rhombohedral Sc2Nb2CN3 in R-3m, #166 | GGA-PBEsol | volume: 11.1 Å³/atom
wurtzite aluminum nitride, +1% (10-10) biaxial strain | PW91 | volume: 10.8 Å³/atom [experiment: unstrained AlN (P63mc): volume 10.43 Å³/atom (diffraction)]
MnPd2 in Pnma, +2% biaxial strain in the (001) plane | MACE-MPA-0 (machine-learned potential) | volume: 15.7 Å³/atom
Al5InSb6 in P31m | RPBE | volume: 32.0 Å³/atom
tetragonal MgPbO2 in P4mm, #99, pressurized to 3 GPa | PBE+U | volume: 16.1 Å³/atom
Cd2SSe in R-3m | GGA-PBE | volume: 22.2 Å³/atom
cubic La2CoZrO6 in Fm-3m, #225 | GGA-PBE (remark: not the ground state; doubtful) | volume: 13.2 Å³/atom
Zn2GeSiN4 in P21, +1.5% biaxial strain in the (001) plane | MACE-MPA-0 (machine-learned potential) | volume: 11.5 Å³/atom
trigonal In4ScAlN6 in P3m1, #156, pressurized to 15 GPa | GGA-PBEsol | volume: 13.2 Å³/atom
trigonal Hg2SeTe in P3m1, #156 | Stillinger-Weber (force field) | volume: 30.8 Å³/atom
tetragonal HfZrTi2O8 in I-4, #82, +1.2% (001) biaxial strain | MACE-MPA-0 (machine-learned potential) | volume: 11.2 Å³/atom
trigonal MgZnO2 in P3m1, #156 | PET-OMat-S (machine-learned potential) | volume: 12.3 Å³/atom
TaP in I41md, -3% uniaxial strain along [100] | GGA-PBEsol | volume: 15.4 Å³/atom
Ti3VO8 in Cmmm | MACE-MPA-0 (machine-learned potential) | volume: 10.6 Å³/atom
trigonal TaNbMo in P3m1, #156 | r²SCAN+rVV10 | volume: 17.1 Å³/atom
Mo2CoNi in Pmmm | GGA-PBE | volume: 13.1 Å³/atom
Ta3Nb5C8 in P3m1 | PET-OMat-S (machine-learned potential) | volume: 11.7 Å³/atom
tetragonal Cd7Si in P4/mmm, #123 | MACE-MPA-0 (machine-learned potential) | volume: 21.9 Å³/atom
body-centered cubic titanium | GGA-PBEsol | volume: 16.5 Å³/atom [experiment: volume 17.68 Å³/atom (298 K, diffraction)]
tetragonal Ca2ZrHfO6 in P4/mmm, #123 | GGA-PBE | volume: 14.0 Å³/atom
diamond cubic Si in Fd-3m | LDA | volume: 19.8 Å³/atom [experiment: volume 20.02 Å³/atom (298 K, diffraction)]
ZrTiCu2 in P4mm, +0.5% biaxial strain in the (001) plane | EAM (force field) | volume: 15.4 Å³/atom
rhombohedral Zr2CN in R-3m, #166 | rSCAN | volume: 12.5 Å³/atom
Hf2NbMoN4 in P3m1, -1.6% biaxial strain in the (0001) plane | GGA-PBE | volume: 11.0 Å³/atom